First-principles data

crystal & space group & case & theory & remark & result & observed \\
\hline
NiAs-type nickel(II) selenide (10-10) & - & 6.3 Å film & PET-OMat-S (machine-learned potential) & - & surface energy 0.40 J/m² & - \\
TaNbSb2 (010) & No. 44 & 5.6 Å film & DFT (PBEsol) & - & mean distance to the nearest neighbour 2.790 Å; distance between the film's outermost nuclei 4.811 Å; shortest distance between two atoms 2.675 Å & - \\
W3Ge2Si4 (010) & No. 12 & 6.9 Å film & r2SCAN meta-GGA & - & density of states within about 0.2 eV of the Fermi level 0.615 states/eV per atom & - \\
Zn2STe & No. 160 & neutral antisite S on the Te sublattice, 28-atom cell & r2SCAN meta-GGA & - & mean outward shift of the defect site's first shell of neighbours -0.218 Å; largest shift of a host atom 0.226 Å & - \\
BaCaSr2Zr4O12 & Imm2 & - & DFT (PBEsol) & - & calculated band gap 3.47 eV & - \\
Co & Fm-3m & - & DFT (PBE) & - & density of states within about 0.4 eV of the Fermi level 1.100 states/eV per atom; spin polarisation near the Fermi level -71.52 %; largest spin moment on one atom 1.754 μB & Co (cubic close-packed (fcc), nanocrystalline, Fm-3m): ordered moment 1.8 μB (film, 21.6 nm, for Co, 300 K, SQUID magnetometry) \\
ScGaS3 & No. 156 & isolated sheet, 1 layer & r2SCAN meta-GGA & doubtful: it includes the strain energy of another functional's geometry & energy of formation -1.49 eV per atom & - \\
La2B4O8BrCl & No. 1 & - & HSE06@PBE & - & calculated band gap 6.63 eV & - \\